NaBi2 (space group Fd-3m) by DFT-PBEsol → mean atomic volume 33 A^3/atom
Sr2Hg4CdIn (space group R-3m), -0.8% uniaxial strain along [1-100] by vdW-DF-cx → mean atomic volume 25 A^3/atom
LiLa2FeO6 (space group R-3), -2.4% biaxial strain in the (0001) plane by DFT-r2SCAN → mean atomic volume 11 A^3/atom
Mn3AlC (space group Pm-3m), at 10 GPa by MACE-MPA-0 (machine-learned potential) → mean atomic volume 11 A^3/atom
ScGaAlN3 (space group Imm2), +2% biaxial strain in the (001) plane by PET-MAD-S 1.6+D3(BJ) (machine-learned potential) → mean atomic volume 10 A^3/atom
rock-salt TiC by DFT-PBE → mean atomic volume 10 A^3/atom; vs measured: volume 10.13 Å³/atom (diffraction)
Ga4AsN3 (space group P-43m) by PBEsol+D3 → mean atomic volume 14 A^3/atom
Nb4AlTe8 (space group F-43m), -1.5% biaxial strain in the (111) plane by PET-OMAD-S (machine-learned potential) → mean atomic volume 26 A^3/atom
BaSrTi2O6 (space group Amm2) by RPBE → mean atomic volume 13 A^3/atom
Cd6S5Se (space group P-3m1) by DFT-PBEsol → mean atomic volume 20 A^3/atom
K2GaBO4 (space group F-43m), at 2.5 GPa by PET-OMAD-S (machine-learned potential) → mean atomic volume 13 A^3/atom
PdNiGeSi (space group Pm), -2% uniaxial strain along [100] by DFT-r2SCAN → mean atomic volume 14 A^3/atom